DFT results

Crystal	Space group	Case	Theory	Remark	Volume [Å³ per atom]	experiment
C1 Pb1 Si4	Imm2	-2.4% axial strain in the [010] direction	mBEEF	-	18.8	-
Hf1 Mg1 Pd2	Fm-3m	-	AM05	-	16.6	-
B2 Co1 N2 Ni1 Y2	P-4m2	-	PBEsol	-	11.0	-
HgSc4As4Se	R3m	-3% uniaxial strain along [11-20]	r²SCAN	-	28.3	-
YAlSe3	P3m1	-	r2SCAN+D3(BJ)	-	26.5	-
Ag1 Cu2 Ru1	F-43m	-	TPSS	-	13.9	-
Li2TiF6	P-31m	-	PET-MAD-S 1.6+D3(BJ) (machine-learned potential)	-	9.9	Li2TiF6 (P42/mnm): volume = 10.64 Å³/atom (diffraction)
mercuric selenide (HgSe)	Pnma	-1.5% (100) biaxial strain	LDA	-	24.7	unstrained HgSe (F-43m): volume = 28.07 Å³/atom (diffraction)
Hg6 S2 Se1 Te3	Cm	-	PBEsol	doubtful	30.4	-
Bi2 Ga4 P1 Sb1	I-4	-	r²SCAN	-	27.8	-
Hf2 S3 Se3 Sn1	P3m1	+3% (0001) biaxial strain	LDA	-	23.2	-
O2 S3 Sb2 Sr2	C2/m	-	r2SCAN+rVV10	-	21.6	-